Calculated properties

HSE06 predicts that MgTiN2 (I-42d) has a computed lowest direct bandgap of 3.84 eV.

Measurements on LuN (Fm-3m) find a smallest direct gap of 1.55 eV (optical absorption edge). Measurements on LuN (cubic, Fm-3m) find a density of 11.59 g/cm³ (theoretical density). Measurements on LuN (rock-salt, Fm-3m) find a band gap of 1.55 eV. HSE06 gives lutetium nitride (F-43m) a computed lowest direct bandgap of 3.43 eV, a computed energy gap including spin-orbit interaction of 3.03 eV, a mass per unit volume of 9.32 g cm⁻³ and an energy above the convex hull of competing phases of 291 meV atom⁻¹.

HSE06 predicts that Ba3Al2Sb4 (C2/c) has a computed lowest direct bandgap of 1.26 eV, a mass per unit volume of 4.85 g cm⁻³ and an energy above the convex hull of competing phases of 5 meV atom⁻¹.

HSE06 predicts that PbSn3Se4 (R3m) has a computed lowest direct bandgap of 0.20 eV.

When BeGeN2 (Pmc21) is measured, the band gap is 4.9 eV (powder, diffuse reflectance). HSE06 gives BeGeN2 (I-42d) a computed lowest direct bandgap of 4.52 eV and a computed energy gap including spin-orbit interaction of 4.45 eV.

HSE06 gives Ca3In2Si3O12 (Ia-3d) a computed lowest direct bandgap of 5.67 eV.

r2SCAN gives YCu3Sc2S6 (P31m) a computed lowest direct bandgap of 1.89 eV.

Experimentally, MoO3 (orthorhombic alpha-MoO3, Pnma) has a smallest direct gap of 3.2 eV (nanostructure, diffuse reflectance spectroscopy). HSE06 predicts that molybdenum trioxide (R3) has a computed lowest direct bandgap of 3.97 eV.

HSE06 predicts that Sr2LaNbN4 (P-421c) has a computed lowest direct bandgap of 2.75 eV and a computed energy gap including spin-orbit interaction of 2.75 eV.

HSE06+D3 gives In2Al3BiSb4 (R3m) a computed lowest direct bandgap of 1.09 eV, a mass per unit volume of 5.45 g cm⁻³ and an energy above the convex hull of competing phases of 46 meV atom⁻¹.

HSE06 gives calcium monophosphide (P-62m) a computed lowest direct bandgap of 1.74 eV.

HSE06+D3 predicts that ScSiTe3 (R-3) has a computed lowest direct bandgap of 1.59 eV, a mass per unit volume of 5.37 g cm⁻³ and an energy above the convex hull of competing phases of -52 meV atom⁻¹.

r²SCAN+rVV10 predicts that As2Te2S (R-3m) has a computed lowest direct bandgap of 0.81 eV.

HSE06 predicts that Zn2(NH2)Br3 (C2) has a computed lowest direct bandgap of 4.53 eV, a computed energy gap including spin-orbit interaction of 4.46 eV, a mass per unit volume of 3.56 g cm⁻³ and an energy above the convex hull of competing phases of -28 meV atom⁻¹.

HSE06 predicts that RbPrSe4 (P4/nbm) (remark: 4f levels left out) has a computed lowest direct bandgap of 2.12 eV.

In experiments on Nb2O5 (orthorhombic, Pbam), the band gap is 3.5 eV. In experiments on Nb2O5 (phase not stated), the band gap is 3.4 eV (n-type) and the density is 4.55 g/cm³. HSE06 predicts that N-niobium pentoxide has a computed lowest direct bandgap of 3.61 eV, a computed energy gap including spin-orbit interaction of 3.19 eV, a mass per unit volume of 4.51 g cm⁻³ and an energy above the convex hull of competing phases of -76 meV atom⁻¹.